Computed values

compound, symmetry, system, theory, remark, ω_max(Γ) [cm⁻¹], experimental value
CuPt-type In0.5Ga0.5P, -, under uniaxial strain of +1% in the [0001] direction, PET-OMat-S (machine-learned potential), without LO-TO splitting, 332, "unstrained In0.5Ga0.5P (alloy, F-43m): highest zone-centre phonon 372 cm⁻¹ (infrared transmission)"
hexagonal TaP (tantalum phosphide), No. 187, ε_biax = +1.2% in the (0001) plane, PET-OMat-S (machine-learned potential), without LO-TO splitting, 362, "unstrained TaP (I41md): highest zone-centre phonon 411 cm⁻¹ (single crystal, Raman at room temperature)"
MgZn7Se8, Pm, -, SevenNet-l3i5 (machine-learned potential), without LO-TO splitting, 290, -
B2 MnNi, No. 221, pressure: 10 GPa, PET-OMat-S (machine-learned potential), without LO-TO splitting, 263, -
NbBi, I41md, +1.6% biaxial strain in the (001) plane, PET-MAD-S 1.6 (machine-learned potential), without LO-TO splitting, 214, -
α-cristobalite silica, -, -, DFT-r2SCAN, without LO-TO splitting, 1199, "highest zone-centre phonon 1196 cm⁻¹ (powder, infrared spectroscopy)"
rutile FeF2, P42/mnm, "+1% uniaxial strain along [001], other dimensions held", DFT-PBE, without LO-TO splitting, 461, unstrained FeF2 (P42/mnm): highest zone-centre phonon 496 cm⁻¹ (polarized Raman scattering at room temperature)
orthorhombic Ba2CaO9Sn3, No. 65, -, rigid-ion Morse (force field), without LO-TO splitting, 786, -
tetragonal Li2MoO6Ti, No. 123, -, CHGNet 0.3.0 (machine-learned potential), without LO-TO splitting, 760, -
rhombohedral Al3As4Ga2P, No. 160, -, GFN1-xTB (tight binding), without LO-TO splitting, 406, -
1T-tin diselenide, No. 164, under uniaxial strain of +0.5% in the [1-100] direction, PBE+D3(BJ), without LO-TO splitting, 240, -
monoclinic Cd4SSe2Te, No. 6, -, Stillinger-Weber (force field), without LO-TO splitting, 343, -
ZrCo2, Fd-3m, -, DFT-r2SCAN, without LO-TO splitting, 304, -
2H-CuO2Sc, -, "+2.4% (10-10) biaxial strain, out-of-plane dimension fixed", DFT-PBEsol, without LO-TO splitting, 677, -
S4SnV, -, "ultrathin sheet, in the NbSnS4 lattice", CHGNet 0.3.0 (machine-learned potential), without LO-TO splitting, 255, -
hexagonal AgAsSr, No. 194, -, DFT (LDA), without LO-TO splitting, 192, -
cubic STO, -, pressure: 4 GPa, rigid-ion Morse (force field), without LO-TO splitting, 713, "SrTiO3 (cubic perovskite, Pm-3m) at ambient pressure: highest zone-centre phonon 546 cm⁻¹ (earlier experimental reports)"
hexagonal HfN2Ta, No. 187, -, DFT-PBEsol, without LO-TO splitting, 665, -
orthorhombic B3NP2, No. 36, -, GFN1-xTB (tight binding), without LO-TO splitting, 906, -
trigonal HgSeTe2Zn2, No. 156, "+4.5% (10-10) biaxial strain, out-of-plane dimension fixed", Stillinger-Weber (force field), without LO-TO splitting, 272, -
Ba2FeNbO6, P4/mmm, -, SevenNet-l3i5 (machine-learned potential), without LO-TO splitting, 665, -
rhombohedral GaInO3, No. 148, -, DFT-PBEsol, without LO-TO splitting, 634, -
cubic CSn7, No. 215, ε_biax = -4.5% in the (001) plane, GFN1-xTB (tight binding), without LO-TO splitting, 524, -
CsCl-type thorium monoantimonide, -, -, PET-OMat-S (machine-learned potential), without LO-TO splitting, 112, -